[HSEsol] brookite TiO2, (010) face, thickness t = 9.3 Å: ionization potential (IP) = 9.03 eV [experiment: TiO2 (anatase, I41/amd): ionisation energy 7.3 eV (valence band maximum relative to vacuum)]
[PBE0@PBE] Ta3N5 (space group Cmcm), (001) face, thickness t = 20.7 Å: ionization potential (IP) = 5.83 eV [experiment: Ta3N5 (orthorhombic, Cmcm): ionisation energy 6.2 eV (nanostructure, UPS)]